Simulation summary

PBEsol gives La₂Ni₄ZnGa₃ (P4̄m2) (+1.2% uniaxial strain along [110]) (remark: doubtful) an energy relative to the unstrained cell of 0.006 meV/atom.

rVV10 predicts that face-centered cubic Ar (at 8 GPa) has a mean electron mass of 0.44 electron masses. As measured, Ar (solid, Fm-3m) at ambient pressure has an electron mass of 0.5 m_e (from Wannier series of Xe impurity, impurity exciton spectra).

PET-MAD-S 1.6 (machine-learned potential) gives Ta₂TiGe₃C₆ (P3m1) a bulk modulus of 179 GPa.

PBEsol predicts that AuNi₂Sn₃ (P6₃/mmc) has a density of states within about 0.4 eV of the Fermi level of 0.441 states/eV per atom.

PBEsol predicts that CdSnZn₂Te₄ (I4̄) has an energy of formation of -0.23 eV per atom.

BEEF-vdW predicts that Mn₃CoGa₄ (P4/mmm) has a net moment of 0.90 μB per atom.

PET-OMat-S (machine-learned potential) gives TaGe₂ (I4/mmm) a shear modulus (Hill average) of 91.22 GPa, a Young's modulus (Hill average) of 224.4 GPa, an energy relative to the P6222 structure of 60.11 meV/atom, a Poisson's ratio (Hill average) of 0.230, a longitudinal speed of sound in a polycrystal of 4.878 km/s and a transverse speed of sound in a polycrystal of 2.889 km/s.

PBEsol gives NaBiS₂ (I4₁/amd) (+1% uniaxial strain along [110]) a computed smallest direct gap of 0.867 eV. In experiments on NaBiS2 (alloy, Fm-3m), the band gap is 1.4 eV (nanostructure, optical absorption).

r2SCAN gives orthorhombic BeSiN₂ (Pna2₁) a volume of 8.4 Å³ per atom. In experiments on it, the volume is 8.36 Å³/atom (diffraction).

HSE06 gives CaAg₂Se₂ (P3̄m1) (remark: doubtful: it includes the strain energy of another functional's geometry) an energy of formation of -1.00 eV per atom.

rMS-RPBEl gives SrCuO2 (Cmcm) a density of states within about 0.2 eV of the Fermi level of 0.168 states/eV per atom.

PBEsol gives MgHg₅SeTe₅ (P3m1) an energy of formation of -0.27 eV per atom.

r2SCAN predicts that SrPd2AsP3 (Imm2) (-0.8% biaxial strain in the (010) plane) has a volume of 20.1 Å³ per atom.

PBEsol predicts that HfVO4 (P4/nmm) has a volume of 9.6 Å³ per atom.

WC predicts that MgCd₃Zn₂Se₆ (P3m1) has an energy of formation of -0.69 eV per atom.

PBEsol predicts that fluorite-type FeSi₂ (+1% biaxial strain in the (111) plane) has a computed band gap of 0.00 eV. In the lab, unstrained FeSi2 (Cmce) shows a band gap of 0.87 eV (direct, optical absorption).

SevenNet-l3i5 (machine-learned potential) predicts that bcc Fe (Im3̄m) has a shear modulus (Hill average) of 56.67 GPa, a Young's modulus (Hill average) of 143.7 GPa, an elastic constant C11 of 134.7 GPa, an elastic constant C12 of 87.29 GPa, an elastic constant C44 of 100.2 GPa and a Poisson's ratio (Hill average) of 0.268. As measured, Fe (Im-3m) has a shear modulus of 80.26 GPa (alpha, bcc), a Young's modulus of 207 GPa (ingot iron), a C11 of 241 GPa (α, 298 K), a C12 of 135 GPa (α, single crystal, 298 K), a C44 of 116 GPa (α, 298 K) and a Poisson's ratio of 0.3 (polycrystalline average).

PET-OMat-S (machine-learned potential) gives Ti₃FeTe₆ (R3̄) an elastic constant C44 of 43.89 GPa, a Poisson's ratio (Hill average) of 0.210, a longitudinal speed of sound in a polycrystal of 3.711 km/s, a transverse speed of sound in a polycrystal of 2.249 km/s and an elastic Debye temperature of 255.3 K.

HSE06 predicts that ordered Si₁.₅Ge₀.₅C (Cmc2₁) (+1% uniaxial strain along [100]) has a volume of 13.2 Å³ per atom.

MACE-MPA-0 (machine-learned potential) gives Rh2PbAs (Pmc21) a bulk modulus of 100 GPa.

HSE06+D3(BJ) gives C₂₄H₂₈N₂O₄ (C2/c) (at 1 GPa) a computed band gap of 2.28 eV.

HSE06 predicts that Ti₂MoGe₆ (C222) (+1% biaxial strain in the (001) plane, other dimensions held) has a density of states within about 0.2 eV of the Fermi level of 0.242 states/eV per atom, an energy relative to the unstrained cell of 3.246 meV/atom and a mean in-plane stress, positive in tension of 3.313 GPa.

OFR2 gives LiRu₂P (Cmcm) a density of states within about 0.2 eV of the Fermi level of 0.375 states/eV per atom.

LDA predicts that HfCrIr6 (P4/mmm) has a volume of 14.0 Å³ per atom.